crystal & space group & system & method & remark & result & experimental value \\
\hline
orthorhombic niobium tungsten molybdenum selenide NbW2MoSe8 & No. 25 & S atom occupying a Se lattice site (S_Se) (next to 2 Mo and 1 W), 1/16 substitution & PBE+D3(BJ) & - & unit cell dimension a 3.310 Å; unit cell dimension b 12.61 Å; cell length c 5.733 Å; mean dopant-site bond length (CN = 3) 2.410 Å; relative change in volume per atom -0.736 % & - \\
rhombohedral Cd2SeTe & No. 160 & neutral Se vacancy (V_Se), vs. pure elements, 28 atoms/cell & DFT (PBEsol) & - & defect formation enthalpy ΔHf 2.83 eV & - \\
titanium oxide TiO & - & (10-11) film, thickness of about 7 Å, with substitution of the outermost O by N & r2SCAN meta-GGA & - & electronic density of states near the Fermi level (within about 0.2 eV) 0.298 states/eV per atom; spin polarisation near the Fermi level -5.59 %; maximum local spin moment 0.225 μ_B & - \\
cubic scandium indium nitride Sc3InN4 & No. 221 & neutral N vacancy (V_N) (next to 6 Sc), 32-atom supercell & DFT-LDA & - & mean outward NN displacement Δr around the defect 0.081 Å; maximum atomic displacement in the host lattice 0.081 Å & - \\
RhPt & R-3m & (11-20) surface, 5.4 Å film & DFT (PBEsol) & - & specific surface energy 2.61 J m-2 & - \\
TaWCN & Cm & - & WC & - & average volume per atom 10.6 Å^3/atom & - \\
rhombohedral GeBi2Te4 & No. 166 & neutral Bi vacancy (V_Bi), vs. pure elements, 28 atoms/cell & DFT (PBEsol) & doubtful: it includes the strain energy of another functional's geometry & defect formation enthalpy ΔHf 2.43 eV & - \\
trigonal In2PAs (11-20) & No. 156 & 4.3-Å-thick slab & HSE03 & - & calculated energy gap 2.40 eV & - \\
orthorhombic tantalum niobium carbide Ta5NbC6 & No. 47 & - & DFT (PBEsol) & - & average volume per atom 11.0 Å^3/atom & - \\
tungsten molybdenum sulfide WMoS4 & - & sheet & rSCAN & - & E_vac − E_VBM 6.01 eV & - \\
orthorhombic iron antimonide FeSb2 & No. 58 & - & DFT-LDA & - & average volume per atom 19.3 Å^3/atom & volume = 20.32 Å³/atom (diffraction) \\
monoclinic NbW3Se7S & No. 6 & - & rev-vdW-DF2 & - & electronic density of states near the Fermi level (within about 0.4 eV) 0.381 states/eV per atom & - \\